DFT results

With DFT-r2SCAN, we obtain for Ga2AlNAs2 [Cm, monoclinic] a volume of 18 Å³ per atom.
Calculations on Sc6Ga2N [Fm-3m, cubic] with DFT (LDA) yield a formation energy of -0.9 eV per atom.
Calculations on brownmillerite Sr2In2O5 [Ima2] (-0.8% uniaxial strain along [100]) with SG4 yield a calculated band gap of 1.0 eV.
With SevenNet-l3i5+D3(BJ) (machine-learned potential), we obtain for CdZn2Te3 [Cc] a bulk modulus of 46 GPa.
Calculations on ReAlSi [I4mm] with DFT-r2SCAN yield a calculated smallest direct gap of 1.087 eV.
Calculations on Cd6ZnS7 [R3m, rhombohedral] with DFT-r2SCAN yield a lowest optical phonon at the zone centre (negative if imaginary) of 22.84 cm⁻¹.
With DFT-HSE06, we obtain for Rb2NaLiZn2Se4 [C222, orthorhombic] a volume of 26 Å³ per atom.
Calculations on Fe3CoB2 [Fmm2, orthorhombic] with HISS yield a volume of 10 Å³ per atom.
With HSEsol, we obtain for CaZnSi [P63/mmc] a calculated band gap of 0.0 eV.
With MACE-MPA-0 (machine-learned potential), we obtain for Hg3ZnS3Se [P3m1, trigonal] a shear modulus (Hill average) of 14.50 GPa, a Young's modulus (Hill average) of 39.46 GPa, an elastic constant C11 of 62.84 GPa, an elastic constant C12 of 37.11 GPa, an elastic constant C13 of 34.35 GPa and an elastic constant C33 of 92.13 GPa.
Calculations on Sr3Fe2PbO9 [P-3m1, trigonal] with DFT-PBEsol (remark: doubtful: it relaxed to a cell whose proportions differ from the given one's by over 8%) yield a volume of 13 Å³ per atom.
Calculations on Co7In [Fm-3m, cubic] with DFT-r2SCAN yield a density of 9.065 g/cm³, a mean distance to the nearest neighbour of 2.575 Å, a lattice constant a of 7.284 Å and a mean distance from the Co site to its 12 nearest neighbours of 2.575 Å.
Calculations on La2Ir [Pnnm, orthorhombic] with WC yield a density of states within about 0.4 eV of the Fermi level of 0.886 states/eV per atom.
With DFT-PBEsol, we obtain for TaMo4 [P-1] a calculated band gap of 0.0 eV.
Calculations on ordered ScSb0.5As0.5 [R-3m, rhombohedral] with PET-OMAD-S (machine-learned potential) (remark: without LO-TO splitting) yield a highest zone-center phonon frequency of 245 cm⁻¹.
Calculations on ordered MgSe0.6Te0.4 [Imm2, orthorhombic] with PET-OMAD-S (machine-learned potential) (remark: without LO-TO splitting) yield a highest zone-center phonon frequency of 291 cm⁻¹.
With TM, we obtain for H-phase Ti2AlC a formation energy of -0.8 eV per atom.
Calculations on AuGa2AlSb4 [C2/m, monoclinic] with vdW-DF-C09 yield a density of states within about 0.2 eV of the Fermi level of 0.503 states/eV per atom.
With DFT (LDA), we obtain for Ti5Fe [P4/mmm, tetragonal] a formation energy of -0.2 eV per atom.
With DFT-r2SCAN, we obtain for Cd3TiRh4 [P4/mmm] a density of states within about 0.2 eV of the Fermi level of 0.425 states/eV per atom.
Calculations on HfNbRuZn [I4/mmm, tetragonal] with r²SCAN+SOC yield a volume of 17 Å³ per atom.
With SevenNet-0 (machine-learned potential), we obtain for W2CGe [R3m, rhombohedral] an elastic constant C44 of 26.94 GPa, a Poisson's ratio (Hill average) of 0.399, a longitudinal speed of sound in a polycrystal of 3.807 km/s, a transverse speed of sound in a polycrystal of 1.560 km/s and an elastic Debye temperature of 222.3 K.
Calculations on MgScSn2 [P4/mmm] with DFT-HSE06 yield a volume of 23 Å³ per atom.
With MACE-MPA-0 (machine-learned potential), we obtain for InGaPAs [P3m1, trigonal] a volume of 25 Å³ per atom.
With DFT-r2SCAN, we obtain for TaZrMo2P4 [Pmm2, orthorhombic] (using the TaNbMo2P4 cell parameters) a density of states within about 0.2 eV of the Fermi level of 0.323 states/eV per atom.
With r²SCAN+SOC, we obtain for HfSiO4 [I41/amd, tetragonal] ((100) plane strained biaxially by +1%) a volume of 11 Å³ per atom. As measured, unstrained HfSiO4 (I41/amd) has a volume of 10.73 Å³/atom (diffraction).
With rev-vdW-DF2, we obtain for SiCl4 [I-42m, tetragonal] (remark: without LO-TO splitting) a highest zone-center phonon frequency of 574 cm⁻¹.
Calculations on CsMgCl3 [Pm-3m] (on the lattice of CsCdCl3) with evGW0@r²SCAN yield a calculated smallest direct gap of 7.287 eV. In the lab, unstrained CsMgCl3 (P63/mmc) shows a band gap of 8.5 eV.
With DFT (LDA), we obtain for CaO ((111) plane strained biaxially by +1.6%) an energy relative to the unstrained cell of 5.209 meV/atom and a mean in-plane stress, positive in tension of 3.987 GPa.
With DFT-HSE06, we obtain for PtIr2Cu3 [P-6m2, hexagonal] ((0001) plane strained biaxially by +1.5%) (remark: without LO-TO splitting) a highest zone-center phonon frequency of 227 cm⁻¹.
Calculations on Hg3Cd3SeTe5 [P3m1, trigonal] with PET-MAD-S 1.6 (machine-learned potential) yield a volume of 34 Å³ per atom.
With DD-RSH-CAM, we obtain for Ba2La4SO7 [R3m] (+3% biaxial strain in the (0001) plane) a calculated band gap of 5.6 eV.